DFT results

Compound & Space group & Theory & Remark & Result & observed \\
\hline
AlGa₂In₂P₅ & R3m & MACE-MPA-0 (machine-learned potential) & - & elastic stiffness constant C44 30.99 GPa; polycrystalline Poisson's ratio ν (Hill average) 0.297; Vickers hardness H_V from an empirical formula 5.441 GPa; aggregate compressional wave velocity V_P 5.619 km/s; transverse elastic wave velocity in the polycrystal 3.019 km/s; Debye temperature from elastic wave velocities 352.2 K & - \\
ScAlO3 & R3c & rigid-ion Morse (force field) & - & elastic stiffness constant C44 95.64 GPa; polycrystalline Poisson's ratio ν (Hill average) 0.285; aggregate compressional wave velocity V_P 9.434 km/s; transverse elastic wave velocity in the polycrystal 5.174 km/s; Debye temperature from elastic wave velocities 796.0 K & ScAlO3 (perovskite, Pnma): longitudinal speed of sound = 10.08 km/s (isotropic aggregate value), transverse speed of sound = 5.72 km/s (isotropic aggregate value) \\
CHfNTi & P4/mmm & PET-MAD-S 1.6 (machine-learned potential) & - & elastic stiffness constant C44 144.6 GPa & - \\
Al₂CoRu & P4/mmm & SevenNet-0 (machine-learned potential) & - & elastic stiffness constant C44 72.97 GPa; polycrystalline Poisson's ratio ν (Hill average) 0.369; aggregate compressional wave velocity V_P 6.192 km/s; transverse elastic wave velocity in the polycrystal 2.822 km/s; Debye temperature from elastic wave velocities 406.1 K & - \\
AlAsGa₂Sb₂ & P3m1 & PET-OMat-S (machine-learned potential) & - & elastic stiffness constant C44 27.08 GPa; polycrystalline Poisson's ratio ν (Hill average) 0.247; Vickers hardness H_V from an empirical formula 4.506 GPa; aggregate compressional wave velocity V_P 4.307 km/s; transverse elastic wave velocity in the polycrystal 2.497 km/s; Debye temperature from elastic wave velocities 271.6 K & - \\
Al₂NiRh & P4/mmm & PET-OMat-S (machine-learned potential) & - & elastic stiffness constant C44 111.0 GPa; polycrystalline Poisson's ratio ν (Hill average) 0.313; aggregate compressional wave velocity V_P 6.223 km/s; transverse elastic wave velocity in the polycrystal 3.245 km/s; Debye temperature from elastic wave velocities 461.9 K & - \\
anatase O₂Ti & I4₁/amd & DFT-PBE & - & elastic stiffness constant C44 48.11 GPa; polycrystalline Poisson's ratio ν (Hill average) 0.360; aggregate compressional wave velocity V_P 8.207 km/s; transverse elastic wave velocity in the polycrystal 3.837 km/s; Debye temperature from elastic wave velocities 567.0 K & O2Ti (P42/mnm): Debye temperature = 781 K (from elastic constants, from Voigt-Reuss-Hill speeds of measured elastic constants); O2Ti (phase not stated): transverse speed of sound = 5.15 km/s (isotropic average); O2Ti (rutile, P42/mnm): Poisson's ratio = 0.278, longitudinal speed of sound = 9.21 km/s \\
CHfN₂Zr₂ & P3m1 & PET-OMat-S (machine-learned potential) & - & elastic stiffness constant C44 158.4 GPa; polycrystalline Poisson's ratio ν (Hill average) 0.241 & - \\
AgCNaO₃ & P6₃/mmc & MACE-MPA-0+D3(BJ) (machine-learned potential) & - & elastic stiffness constant C44 4.40 GPa; highest phonon frequency at q = 0 for the cell used in the calculation 1373 cm⁻¹; polycrystalline Poisson's ratio ν (Hill average) 0.378 & - \\
ordered Sn₁.₅Ge₁.₅N₄ & P6̄ & MACE-MPA-0 (machine-learned potential) & - & elastic stiffness constant C44 38.69 GPa & - \\
ordered HgS₀.₅Se₀.₅ & P3m1 & DFT-PBE & doubtful & elastic stiffness constant C44 11.87 GPa; polycrystalline Poisson's ratio ν (Hill average) 0.367; aggregate compressional wave velocity V_P 2.950 km/s; transverse elastic wave velocity in the polycrystal 1.353 km/s; Debye temperature from elastic wave velocities 147.9 K & - \\
ilmenite LiNbO₃ & - & DFT-PBE & - & elastic stiffness constant C44 16.32 GPa & - \\
chalcopyrite LiInTe2 & I-42d & DFT-PBEsol & - & elastic stiffness constant C44 14.82 GPa; polycrystalline Poisson's ratio ν (Hill average) 0.324; aggregate compressional wave velocity V_P 2.867 km/s; transverse elastic wave velocity in the polycrystal 1.462 km/s; Debye temperature from elastic wave velocities 153.0 K & - \\
C₃HfNbTa & I4mm & PET-MAD-S 1.6 (machine-learned potential) & - & elastic stiffness constant C44 117.8 GPa & - \\
Al₂FeMnSn₂ & P4̄m2 & PET-OMat-S (machine-learned potential) & - & elastic stiffness constant C44 45.07 GPa & - \\
AlCu₂InO₄ & P3̄m1 & SevenNet-0 (machine-learned potential) & - & elastic stiffness constant C44 17.09 GPa; polycrystalline Poisson's ratio ν (Hill average) 0.376; aggregate compressional wave velocity V_P 5.759 km/s; transverse elastic wave velocity in the polycrystal 2.568 km/s; Debye temperature from elastic wave velocities 375.1 K & - \\